Calculated properties

r²SCAN gives RhTi4N3 (space group P6_3/mmc, hexagonal) a decomposition energy ΔEd (compound minus competing phases) of 71 meV atom⁻¹ and a total density of states (TDOS) at EF of 0.44 per eV per atom.
r²SCAN gives Ta4Nb2Fe7H3 (space group R32, rhombohedral) an average volume per atom of 12.3 Å^3/atom.
r2SCAN+rVV10 predicts that Nb2SeS2 (space group P1, triclinic) has a total magnetic moment per atom of 0.20 μB per atom.
r2SCAN+rVV10 gives BiMg2Se3F (space group P21/c) a ΔHf of -1.56 eV atom⁻¹.
r²SCAN gives Mn2Ga (space group I4/mmm) a maximum local magnetic moment of 3.68 μ_B, a magnetic polarization J of 0.00 T, an abs(P(EF)) of 0.00 % and an E(lowest non-FM order) − E(FM) of -24 meV per magnetic atom. Experiment gives Mn2Ga (phase not stated) a saturation magnetisation of 0.59 T (298 K).
r²SCAN predicts that SrSn2O5 (space group P42/mnm) has a total magnetic moment per atom of 0.00 μB per atom.
r²SCAN gives Ba2MoSnAs4 (space group P-1, triclinic) a ΔHf of -0.72 eV atom⁻¹.
r²SCAN gives Pd4Te (space group Fdd2, orthorhombic) a total magnetic moment per atom of 0.00 μB per atom.
r²SCAN predicts that the (110) La2RuN3 surface (space group Immm, orthorhombic) has a vacuum work function of 3.33 eV.
r2SCAN+rVV10 gives Ni3TiTe5 (space group R-3m) a mass per unit volume of 7.18 g/cm³, a decomposition energy ΔEd (compound minus competing phases) of -16 meV atom⁻¹, a cohesive energy of the solid of 4.02 eV atom⁻¹ and a total density of states (TDOS) at EF of 0.38 per eV per atom.
r2SCAN+rVV10 gives NbSe (space group Pnma) a mass per unit volume of 7.75 g/cm³, a decomposition energy ΔEd (compound minus competing phases) of 77 meV atom⁻¹, a cohesive energy of the solid of 5.57 eV atom⁻¹ and a total density of states (TDOS) at EF of 0.34 per eV per atom.
r2SCAN+rVV10 gives the (001) BaSn2As2 surface (space group P4_2mc, tetragonal) a surface energy γ of 0.63 J/m².
PBEsol+DMFT at 600 K with a fixed double counting predicts that Mn2Ga2Sn3Si2 (space group I4/mmm, tetragonal) (double counting: fixed, bands: pbesol, kelvin: 600) has a percentage of magnetic-ion-derived states at the poorer edge of the DMFT gap Eg, reported as 0 if Eg is zero or set by a wide band of 0.00 %.
r²SCAN predicts that HgSe2S4 (space group C2, monoclinic) has an average volume per atom of 26.4 Å^3/atom.
r²SCAN predicts that BaSnSb2S6 (space group P63/mmc) has an average volume per atom of 27.8 Å^3/atom.
r²SCAN predicts that BaSiBi (space group P-1, triclinic) has an average volume per atom of 35.8 Å^3/atom.
the RPA on the volume (on r2SCAN's orbitals) gives Na3LiFe4O12 (space group R3, rhombohedral) a RPA equilibrium volume of 10.62 Å^3/atom.
r²SCAN gives SrCa3Mn4O12 (space group Pmc2_1, orthorhombic) a calculated band gap of 1.32 eV.
r²SCAN gives the (103) MgFe2Ir4Al surface (space group I4_1/amd, tetragonal) a surface energy γ of 2.62 J/m².
r²SCAN predicts that V2Mn3Al (space group P-3m1, trigonal) has a mass per unit volume of 6.00 g/cm³, a decomposition energy ΔEd (compound minus competing phases) of -20 meV atom⁻¹, a cohesive energy of the solid of 4.10 eV atom⁻¹ and a total density of states (TDOS) at EF of 0.34 per eV per atom.
r²SCAN predicts that Ti6CrTe (space group Pm-3, cubic) has a maximum local magnetic moment of 3.06 μ_B, a magnetic polarization J of 0.00 T, an abs(P(EF)) of 0.00 % and an E(lowest non-FM order) − E(FM) of -56 meV per magnetic atom.
PET-MAD, harmonic, on a structure that the potential relaxed and DFT didn't gives ZnPtS2 (space group P42/mmc) a lowest Γ-point optical phonon frequency from a machine-learned potential (negative if imaginary) of 59 cm⁻¹, a maximum phonon frequency at Γ from a machine-learned interatomic potential (no NAC) of 394 cm⁻¹, a minimum phonon frequency over cell-doubling q-points with a machine-learned interatomic potential (negative values denote imaginary frequencies) of 25 cm⁻¹, a frequency of the most unstable phonon mode with a machine-learned interatomic potential (negative, or 0 if all modes are stable) of 0 cm⁻¹, a maximum phonon frequency (machine-learning potential) of 399 cm⁻¹ and a ⟨ωph⟩ (ML potential) of 223 cm⁻¹.
r2SCAN+U predicts that CdI2-type manganese(IV) oxide has a maximum local magnetic moment of 2.71 μ_B, a magnetic polarization J of 1.05 T and an E(lowest non-FM order) − E(FM) of 0.6 meV per magnetic atom. Experiment gives MnO2 (P42/mnm) an ordered moment of 2.34 μB (for Mn).
r2SCAN+U gives MnOs2O6 (space group P4_2/mnm, tetragonal) a maximum local magnetic moment of 3.90 μ_B, a magnetic polarization J of 0.00 T, an abs(P(EF)) of 0.00 % and an E(lowest non-FM order) − E(FM) of -13 meV per magnetic atom.